Computed values

[r2SCAN+D3(BJ)-ATM] BaP₂B₂O₇ in R3̄m: calculated minimum direct energy gap = 4.780 eV
[DFT (LDA)] beryllia in P4₂/mnm, +4.5% uniaxial strain along [100], other dimensions held: calculated minimum direct energy gap = 7.009 eV [measured: unstrained BeO (P63mc): band gap = 10.6 eV]
[PBE0] AgTlTe in Pnma, +0.8% biaxial strain in the (001) plane: calculated minimum direct energy gap = 1.773 eV
[DFT-PBEsol] calcium pyrovanadate in P1̄: calculated minimum direct energy gap = 2.921 eV [measured: band gap = 2.67 eV (powder, UV-visible absorption edge)]